With DFT (PBEsol), we obtain for YPb2 [I4_1/amd] a density of states within about 0.2 eV of the Fermi level of 0.714 states/eV per atom.
With DFT (PBEsol), we obtain for cubic perovskite potassium trifluoromagnesate a volume of 13 Å³/atom. Experiment gives it a volume of 12.70 Å³/atom (diffraction).
Calculations on SnCl3Br [Pmn2_1] (under 1 GPa pressure) with r2SCAN+D3(BJ) yield a volume of 29 Å³/atom.
Calculations on ScP (scandium monophosphide) [P-6m2] with HSE12 yield a density of states within about 0.2 eV of the Fermi level of 0.032 states/eV per atom.
With vdW-DF-cx, we obtain for SiGeO4 [I-4] a volume of 14 Å³/atom.
Calculations on MnTiSb2 [P-3m1] (with the lattice vectors of MnHfSb2) with HSE06 hybrid DFT yield a magnetic moment of 1.2 μB/atom.
Calculations on Sr2CaNP [Imma] with BLYP+D3 yield a volume of 24 Å³/atom.
With r2SCAN meta-GGA, we obtain for Al2Cr2C3 [C2/m] a mean distance from the Al site to its 5 nearest neighbours of 2.134 Å.
Calculations on BaSrSn2Br12 [R-3m] with r2SCAN meta-GGA yield a calculated band gap of 1.7 eV.
With r2SCAN meta-GGA, we obtain for CuPtCo2O4 [P2/c] (under 6 GPa pressure) a volume of 10 Å³/atom.
With HSE06+D3, we obtain for C18H12F4 [P-1] (under uniaxial strain of +2% in the [010] direction) a volume of 10 Å³/atom. Measurements on unstrained C18H12F4 (P-1) find a volume of 10.41 Å³/atom (183 K, diffraction).
Calculations on tetragonal silver gallium disulfide ((110) biaxial strain, ε_∥ = +1.6%, ε_⊥ = 0) with HSE06 hybrid DFT yield an electron effective mass of 0.19 m_e.
With AM05, we obtain for VGa [Cmcm] (remark: doubtful: it includes the strain energy of another functional's geometry) a formation energy of -0.2 eV/atom.
With rVV10, we obtain for CmPd3 [Pm-3m] a volume of 19 Å³/atom.
With PBEsol+DMFT, we obtain for MgRuAgIn [P-42m] a largest lasting moment of a d shell in the paramagnet of 0.211 μB, a largest instantaneous moment of a d shell of 1.429 μB and a mass enhancement of the quasiparticles of 1.200.
Calculations on TiAl8 [I4/mmm] with HSE06 hybrid DFT yield a density of states within about 0.2 eV of the Fermi level of 0.442 states/eV per atom, an elastic constant C11 of 92.22 GPa, an elastic constant C12 of 118.5 GPa, an elastic constant C13 of 65.81 GPa, an elastic constant C33 of 160.7 GPa and an elastic constant C44 of 9.60 GPa.
Calculations on Ba2InO4 [I4/mmm] with HSE06 hybrid DFT yield a calculated band gap of 0.0 eV.
Calculations on orthorhombic plumbous oxide ((100) biaxial strain, ε_∥ = +3.6%, ε_⊥ = 0) with rev-vdW-DF2 yield an electron effective mass of 0.37 m_e.
Calculations on Ti2PtAl3 [P63/mmc] with MS-B86bl (remark: doubtful) yield a formation energy of -0.7 eV/atom.
With PET-OMAD-S (machine-learned potential), we obtain for Cu12Zn3Sn [P4/mmm] an elastic constant C44 of 72.89 GPa, a Poisson's ratio (Hill average) of 0.346, a longitudinal speed of sound in a polycrystal of 4.601 km/s, a transverse speed of sound in a polycrystal of 2.234 km/s and an elastic Debye temperature of 323.9 K.
Calculations on Cs2GeCl3Br [I4mm] with r2SCAN meta-GGA yield a volume of 35 Å³/atom.
With LDA (VWN), we obtain for ordered Fe3Sn0.5Ge0.5 [P4/mmm] a density of states within about 0.2 eV of the Fermi level of 1.026 states/eV per atom, a spin polarisation near the Fermi level of -57.90 % and a largest spin moment on one atom of 2.278 μB.
Calculations on Pt2Al3 [P-3m1] (shear strain of +0.75% between the [0001] and [1-100] directions) with TM yield a density of states within about 0.2 eV of the Fermi level of 0.174 states/eV per atom, an energy relative to the unstrained cell of 0.229 meV/atom and a shear stress of 0.614 GPa.
Calculations on EuAg2Ga2 [I4/mmm] with PET-OMat-S (machine-learned potential) yield a shear modulus (Hill average) of 17.16 GPa, a Young's modulus (Hill average) of 46.77 GPa, an elastic constant C11 of 66.12 GPa, an elastic constant C12 of 43.36 GPa, an elastic constant C13 of 56.22 GPa and an elastic constant C33 of 82.93 GPa.
Calculations on Pb2CGe [R3m] (+1.5% uniaxial strain along [0001], other dimensions held) with r2SCAN meta-GGA yield a density of states within about 0.2 eV of the Fermi level of 0.243 states/eV per atom, a mean Fermi velocity of 5.803 10⁵ m/s, an energy relative to the unstrained cell of 1.834 meV/atom and a uniaxial stress, positive in tension of 1.536 GPa.
Calculations on BaLa4Y4 [I4/mmm] (with the lattice vectors of BaEu4Y4) with HSE06 hybrid DFT yield a calculated band gap of 0.0 eV.
With r2SCAN meta-GGA, we obtain for ordered Ge2.5Si0.5C2 [Imm2] a volume of 14 Å³/atom.
Calculations on BAl2Sb2As [P3m1] with SevenNet-0 (machine-learned potential) (remark: without LO-TO splitting) yield a highest zone-center phonon of 540 cm-1.
With r2SCAN+rVV10, we obtain for WSbBi [I4/mmm] (under uniaxial strain of -0.8% in the [001] direction) a lattice constant a of 3.245 Å, a lattice constant c of 29.09 Å, a density of 11.16 g/cm³, a mean distance to the nearest neighbour of 2.876 Å, a shortest distance from Sb to its first shell of neighbours of 2.937 Å and a longest distance from Sb to its first shell of neighbours of 3.245 Å.
With r2SCAN+rVV10, we obtain for Tl2SnF2Cl4 [C2/m] (+2% biaxial strain in the (001) plane) a volume of 25 Å³/atom.
With r2SCAN meta-GGA, we obtain for NiCuAl2 [Imm2] ((001) biaxial strain, ε = +2%) a lattice constant a of 2.801 Å, a lattice constant b of 7.960 Å, a lattice constant c of 4.650 Å, a density of 5.645 g/cm³, a mean distance to the nearest neighbour of 2.511 Å and a shortest distance from Al to its first shell of neighbours of 2.506 Å.
With r2SCAN+D3(BJ), we obtain for ordered ZnS0.25Te0.75 [P-43m] a volume of 25 Å³/atom.